| Crystal | Space group | Functional | Result | expt. |
|---|---|---|---|---|
| Tl2TiW3O12 | R-3m | r²SCAN | calculated smallest valence-to-conduction band separation at the same k-point 2.99 eV; bandgap calculated with spin–orbit coupling (SOC) 2.80 eV | - |
| RbBrCl4 | P-1 | HSE | calculated smallest valence-to-conduction band separation at the same k-point 3.06 eV; bandgap calculated with spin–orbit coupling (SOC) 3.03 eV | - |
| trigonal Ba₂CuZnO₂Se₂ | #156 | HSE | calculated smallest valence-to-conduction band separation at the same k-point 1.49 eV | - |
| YAg(SO4)2 | P21/m | HSE | calculated smallest valence-to-conduction band separation at the same k-point 5.83 eV; bandgap calculated with spin–orbit coupling (SOC) 5.01 eV | - |
| trigonal magnesium phosphide (Mg₃P₂) | #164 | HSE | calculated smallest valence-to-conduction band separation at the same k-point 2.61 eV; bandgap calculated with spin–orbit coupling (SOC) 1.86 eV | Mg3P2 (Ia-3): band gap = 1.6 eV (approximate value) |
| triclinic C₁₄H₁₅N₃O₃ | #2 | HSE | calculated smallest valence-to-conduction band separation at the same k-point 3.12 eV; bandgap calculated with spin–orbit coupling (SOC) 3.12 eV | - |
| monoclinic Cs₂KNaH₄ | #10 | r²SCAN | calculated smallest valence-to-conduction band separation at the same k-point 2.61 eV | - |
| chalcopyrite LiInSe2 | I-42d | HSE | calculated smallest valence-to-conduction band separation at the same k-point 2.61 eV; bandgap calculated with spin–orbit coupling (SOC) 2.48 eV; calculated min. direct gap (incl. SOC) 2.48 eV | LiInSe2 (Pna21): band gap = 2.85 eV, band gap = 2.86 eV |
| trigonal K₃NpPu₂O₉ | #164 | HSE | calculated smallest valence-to-conduction band separation at the same k-point 2.33 eV | - |
| monoclinic gadolinium iodide (GdI₃) | #12 | HSE | calculated smallest valence-to-conduction band separation at the same k-point 3.51 eV; bandgap calculated with spin–orbit coupling (SOC) 3.03 eV | - |
| monoclinic Na₂TlGaBr₄ | #10 | HSE | calculated smallest valence-to-conduction band separation at the same k-point 3.62 eV; bandgap calculated with spin–orbit coupling (SOC) 3.30 eV; calculated min. direct gap (incl. SOC) 3.51 eV | - |
| trigonal FrK₂H₃ | #164 | HSE | calculated smallest valence-to-conduction band separation at the same k-point 3.26 eV; bandgap calculated with spin–orbit coupling (SOC) 3.23 eV; calculated min. direct gap (incl. SOC) 3.23 eV | - |
| monoclinic C₁₇H₁₀Br₂F₂N₆ | #11 | HSE | calculated smallest valence-to-conduction band separation at the same k-point 3.60 eV; bandgap calculated with spin–orbit coupling (SOC) 3.56 eV | - |
| tetragonal MnSn₂O₆ | #136 | HSE | calculated smallest valence-to-conduction band separation at the same k-point 2.92 eV; bandgap calculated with spin–orbit coupling (SOC) 2.44 eV | - |
| monoclinic Rb₃Ce₂MnS₆ | #12 | HSE | calculated smallest valence-to-conduction band separation at the same k-point 0.47 eV | - |
| trigonal Ba₃InPu₂O₉ | #164 | HSE | calculated smallest valence-to-conduction band separation at the same k-point 1.47 eV | - |
| monoclinic Cs₃CuHg₂F₉ | #12 | HSE | calculated smallest valence-to-conduction band separation at the same k-point 3.03 eV; bandgap calculated with spin–orbit coupling (SOC) 2.64 eV | - |
| rhombohedral SnV₃Cl₈ | #166 | r²SCAN+U+rVV10 | calculated smallest valence-to-conduction band separation at the same k-point 2.67 eV; bandgap calculated with spin–orbit coupling (SOC) 2.62 eV | - |
| NpBr3 | P63/m | HSE | calculated smallest valence-to-conduction band separation at the same k-point 3.71 eV | - |
| Cu2S | Pnma | HSE | calculated smallest valence-to-conduction band separation at the same k-point 1.64 eV; bandgap calculated with spin–orbit coupling (SOC) 0.84 eV | Cu2S (P21/c): band gap = 1.2 eV (indirect); Cu2S (monoclinic low chalcocite, P21/c): smallest direct gap = 1.47 eV (nanostructure, film, UV-visible reflectance) |
| monoclinic AgCoSe₂ | #11 | HSE | calculated smallest valence-to-conduction band separation at the same k-point 1.25 eV; bandgap calculated with spin–orbit coupling (SOC) 0.36 eV; calculated min. direct gap (incl. SOC) 1.22 eV | - |
| triclinic C₁₇H₁₅NO₅ | #2 | r²SCAN+rVV10 | calculated smallest valence-to-conduction band separation at the same k-point 1.67 eV | - |
| trigonal ZnScInF₆ | #149 | HSE | calculated smallest valence-to-conduction band separation at the same k-point 5.06 eV; bandgap calculated with spin–orbit coupling (SOC) 4.88 eV | - |
| monoclinic Cu₂Al₂Te₃S | #5 | HSE | calculated smallest valence-to-conduction band separation at the same k-point 2.06 eV; bandgap calculated with spin–orbit coupling (SOC) 1.94 eV; calculated min. direct gap (incl. SOC) 1.94 eV | - |